First-principles data

formula  space group  observed  functional  remark  result
RTP (RbTiO(PO₄))  -  optical gap 3.44 eV (along a, polarized transmission)  r2SCAN+D4  -  computed energy band gap 3.56 eV
magnesite (MgCO₃)  R3̄c  refractive index 1.65 (magnesite, orientation-averaged, visible, relative to air), size of the birefringence 0.202 (magnesite, single crystal, at 589 nm)  revPBE+D3  of the electrons alone, at long wavelengths  RI 1.66; birefringence Δn 0.195
zircon-type LuPO₄  -  C33 382 GPa (Brillouin scattering), C44 84.6 GPa (Brillouin scattering), C66 21.7 GPa (Brillouin scattering)  AM05  -  stiffness matrix element C33 377 GPa; stiffness matrix element C44 79.7 GPa; stiffness matrix element C66 23.0 GPa
rock-salt LiBr  Fm-3m  refractive index 1.778 (cubic, single crystal, at 1000 nm, 298 K)  PBE+D3  of the electrons alone, at long wavelengths  RI 1.88; birefringence Δn 0.000